Computed values

compound, symmetry, case, functional, remark, result, experiment
Pb4Fe3O8F, P4/mmm, at 3 GPa, DFT (r2SCAN), -, computed Eg 0.00 eV, -
1T-hafnium(IV) telluride, #164, -, DFT (LDA), -, lowest Γ-point phonon frequency excluding acoustic modes (imaginary reported as negative) 106.3 cm^-1, -
triclinic C22H24Te4, #2, -, rVV10, without LO-TO splitting, top zone-centre optical mode 3113 cm^-1, -
L10 NiFe, #123, -, DFT-PBEsol, -, mean atomic volume 10.8 Å^3/atom, volume = 11.49 Å³/atom (diffraction)
trigonal Nb3TiSi2Sn2, #164, "P-3m1 ordering, 20% unlike pairs", DFT-PBEsol, -, ΔHf -0.31 eV per atom, -
cubic NaAg3HfTe4, #215, -, MACE-MPA-0 (machine-learned potential), -, "speed of sound (longitudinal, polycrystalline) 2.385 km/s; shear sound speed (polycrystalline) 0.900 km/s; θD from the mean sound velocity 94.07 K", -
BaIrPtSe6, P312, -, DFT (LDA), -, computed Eg 0.00 eV, -
tetragonal Ba5Sb2OSe, #123, -, hybrid DFT (HSE06), -, computed Eg 1.16 eV, -
cubic Ba6ZrO8, #225, sheared by +6.75% between the [110] and [001] axes, B3PW91, -, computed lowest direct bandgap 4.312 eV, -
Hf5C4O, R-3m, -, OFR2, doubtful: it includes the strain energy of another functional's geometry, ΔHf -1.46 eV per atom, -
orthorhombic ScInGe, #63, -, DFT (r2SCAN), without LO-TO splitting, top zone-centre optical mode 225 cm^-1, -
orthorhombic La4GeAsSe2, #74, "Imma ordering, 46% unlike pairs", SevenNet-0 (machine-learned potential), -, mean atomic volume 29.6 Å^3/atom, -
gupeiite (triiron silicide), -, uniaxially strained by +2.4% along [001], DFT-PBEsol, -, net magnetization 1.20 μB/atom, "unstrained Fe3Si (D0_3 (AlFe3 type), Fm-3m): saturation moment per atom = 1.21 μB (6.5 K)"
triclinic Zn5HgTe6, #1, -, PET-OMAD-S (machine-learned potential), -, bulk modulus B 51 GPa, -
rhombohedral zinc telluride, #160, -, optB88-vdW, -, θD from the mean sound velocity 214.8 K, ZnTe (F-43m): Debye temperature = 223 K
monoclinic Bi2ScSbTe6, #6, -, DFT (LDA), doubtful, electron effective mass m* 0.27 m_0, -
RuC, Immm, -, hybrid DFT (HSE06), -, computed Eg 0.00 eV, -
Na3ScCl6, R3, -, hybrid DFT (HSE06), -, ΔHf -2.11 eV per atom, -
tetragonal Ca2FeMoO6, #87, same cell size and shape as Sr2FeMoO6, mBEEF, -, net magnetization 0.40 μB/atom, "unstrained Ca2FeMoO6 (monoclinic double perovskite, P21/c): saturation moment per atom = 0.37 μB (ceramic, SQUID magnetometry)"
rhombohedral rubidium niobate, #160, same cell size and shape as KNbO3, hybrid DFT (HSE06), -, computed Eg 3.86 eV, -
orthorhombic Mg3MoN4, #31, -, hybrid DFT (HSE06), -, computed Eg 4.35 eV, -
orthorhombic Ba2Lu2O5, #46, under biaxial strain of +0.75% in the (100) plane, DFT (r2SCAN), -, elastic strain energy 0.562 meV/atom; avg. in-plane stress (+ = tension) 1.141 GPa, -
Bi2Ir2O7, Fd-3m, -, optB86b-vdW, doubtful: it includes the strain energy of another functional's geometry, ΔHf -1.22 eV per atom, -
CdCr2GeO6, R3, -, DFT (r2SCAN), -, ΔHf -1.97 eV per atom, -